Calculated properties

formula, space group, system, experiment, theory, remark, result
cubic double perovskite Sr2CaWO6, -, -, "Sr2CaWO6 (P21/c): highest zone-centre phonon = 818 cm⁻¹ (powder, Raman)", r2SCAN, has imaginary modes; without LO-TO splitting, top zone-centre optical mode 885 cm⁻¹
orthorhombic BiSbSe3, -, -, -, r²SCAN+rVV10 and r²SCAN, -, Fröhlich coupling constant α for electrons 0.902; e⁻ polaron binding energy 16 meV; m*_pol (electron) 0.47 m_e; Fröhlich coupling constant α for holes 1.71; polaron binding energy for holes 31 meV; polaron effective mass mp* (holes) 1.8 m_e
CoMoTeO6, P21212, at 300 K, -, r²SCAN+U+rVV10, -, ω at 50% κph accumulation (100 nm grains) 64 cm⁻¹; ω at 90% κph accumulation (100 nm grains) 277 cm⁻¹
titanium triselenide (TiSe3), P2_1/m, -, -, r²SCAN+rVV10, -, mean phonon frequency 167 cm⁻¹; Debye temperature from the mean phonon frequency 320 K; largest phonon band gap 34 cm⁻¹; ZPE 31.0 meV/atom; cV(298 K) 0.328 kJ/(kg K)